DFT results

Within HSE06, BiO2 in Fm-3m is found to have a theoretical band gap of 0.00 eV. Experimentally, BiO2 (C2/c) has an optical gap of 2.0 eV (at an unstated temperature).
TiCuNi3Al in Amm2 was studied in r2SCAN, where its density of states within about 0.2 eV of the Fermi level equals 0.696 states/eV per atom.
BaSrTi2Sn4O12 in I4mm (+1% (001) biaxial strain) was studied in GW (G0W0@HSE06), where its theoretical band gap equals 3.20 eV.
Within r2SCAN, HfMnGaC in P-6m2 is found to have a net magnetic moment of 0.42 μB per atom.